DFT results

HSE06+D3 gives monoclinic TaOCl2 (C2/m) (remark: without LO-TO splitting) a highest optical phonon frequency at Γ of 458 cm⁻¹. r2SCAN meta-GGA predicts that tetragonal TlCuSe (P4/nmm) (remark: without LO-TO splitting) has a highest optical phonon frequency at Γ of 165 cm⁻¹. r2SCAN meta-GGA gives ilmenite NaSbO3 (R-3) (remark: without LO-TO splitting) a highest optical phonon frequency at Γ of 661 cm⁻¹. r2SCAN meta-GGA gives hexagonal Na3P (remark: without LO-TO splitting) a highest optical phonon frequency at Γ of 239 cm⁻¹. r2SCAN+rVV10 gives Pb2SnF6 (Cmcm) (remark: without LO-TO splitting) a highest optical phonon frequency at Γ of 401 cm⁻¹. r2SCAN+rVV10 gives orthorhombic RbBiCl2F2 (Cmcm) (remark: without LO-TO splitting) a highest optical phonon frequency at Γ of 430 cm⁻¹. r2SCAN+rVV10 predicts that tetragonal Bi4Te2O9Br2 (P4mm) (remark: without LO-TO splitting) has a highest optical phonon frequency at Γ of 768 cm⁻¹. r2SCAN meta-GGA gives tetragonal Rb3Ta(O2)4 (I-42m) (remark: without LO-TO splitting) a highest optical phonon frequency at Γ of 901 cm⁻¹. When it is measured, the highest zone-centre phonon is 831 cm⁻¹ (powder, room-temperature Raman). r2SCAN+rVV10 predicts that KAlTe2 (I4/mcm) (remark: without LO-TO splitting) has a highest optical phonon frequency at Γ of 345 cm⁻¹. r2SCAN+rVV10 predicts that monoclinic ZrCl4 (P2_1/c) (remark: without LO-TO splitting) has a highest optical phonon frequency at Γ of 385 cm⁻¹. HSE06 hybrid DFT predicts that PbBiO2Cl (Cmcm) (remark: without LO-TO splitting) has a highest optical phonon frequency at Γ of 552 cm⁻¹. r2SCAN+rVV10 gives rhombohedral K4BeP2 (R-3m) (remark: without LO-TO splitting) a highest optical phonon frequency at Γ of 878 cm⁻¹. r2SCAN meta-GGA gives tetragonal Li2CN2 (I4/mmm) (remark: without LO-TO splitting) a highest optical phonon frequency at Γ of 2057 cm⁻¹. Measurements on it find a highest zone-centre phonon of 2035 cm⁻¹ (powder, diffuse-reflectance FTIR). r2SCAN meta-GGA gives rhombohedral RbSbF6 (R-3) (remark: without LO-TO splitting) a highest optical phonon frequency at Γ of 638 cm⁻¹. r2SCAN+rVV10 gives orthorhombic K2CuP (Cmcm) (remark: without LO-TO splitting) a highest optical phonon frequency at Γ of 356 cm⁻¹. HSE06 hybrid DFT gives rhombohedral BeTiO3 (R-3c) (remark: without LO-TO splitting) a highest optical phonon frequency at Γ of 906 cm⁻¹. r2SCAN meta-GGA gives orthorhombic KRa2LaO4 (Cmmm) (remark: without LO-TO splitting) a highest optical phonon frequency at Γ of 411 cm⁻¹. r2SCAN+rVV10 predicts that orthorhombic Ti2O3(C4O4) (Cmmm) (remark: without LO-TO splitting) has a highest optical phonon frequency at Γ of 1816 cm⁻¹. r2SCAN+rVV10 predicts that TlAgCdSe2 (P2/m) (remark: without LO-TO splitting) has a highest optical phonon frequency at Γ of 171 cm⁻¹. r2SCAN+rVV10 predicts that K4BeSb2 (R-3m) (remark: without LO-TO splitting) has a highest optical phonon frequency at Γ of 725 cm⁻¹. r2SCAN+rVV10 predicts that Mg3P2 (P-3m1) (remark: without LO-TO splitting) has a highest optical phonon frequency at Γ of 348 cm⁻¹. r2SCAN meta-GGA predicts that cubic Rb2GaAlF6 (Fm-3m) (remark: without LO-TO splitting) has a highest optical phonon frequency at Γ of 542 cm⁻¹. r2SCAN+rVV10 gives monoclinic NaPb2Br5 (C2/c) (remark: without LO-TO splitting) a highest optical phonon frequency at Γ of 201 cm⁻¹. r2SCAN meta-GGA predicts that hexagonal KSnAs (P6_3mc) (remark: without LO-TO splitting) has a highest optical phonon frequency at Γ of 219 cm⁻¹. r2SCAN meta-GGA gives orthorhombic Na2BeCl4 (Pmn2_1) (remark: without LO-TO splitting) a highest optical phonon frequency at Γ of 568 cm⁻¹. r2SCAN meta-GGA gives Sr4As2O (I4/mmm) (remark: without LO-TO splitting) a highest optical phonon frequency at Γ of 357 cm⁻¹. r2SCAN meta-GGA predicts that monoclinic GeSi2O6 (P2_1/c) (remark: without LO-TO splitting) has a highest optical phonon frequency at Γ of 1196 cm⁻¹. r2SCAN+rVV10 gives LiF2 (C2/m) (remark: without LO-TO splitting) a highest optical phonon frequency at Γ of 819 cm⁻¹. r2SCAN+rVV10 predicts that orthorhombic InBr (Cmcm) (remark: without LO-TO splitting) has a highest optical phonon frequency at Γ of 102 cm⁻¹. r2SCAN+rVV10 predicts that monoclinic Nb2B2O7(C2O4) (Cm) (remark: without LO-TO splitting) has a highest optical phonon frequency at Γ of 1732 cm⁻¹. HSE06 hybrid DFT predicts that orthorhombic BaCa2F6 (Immm) (remark: without LO-TO splitting) has a highest optical phonon frequency at Γ of 364 cm⁻¹. r2SCAN+rVV10 gives Na2MoO3S (P21/m) (remark: without LO-TO splitting) a highest optical phonon frequency at Γ of 913 cm⁻¹.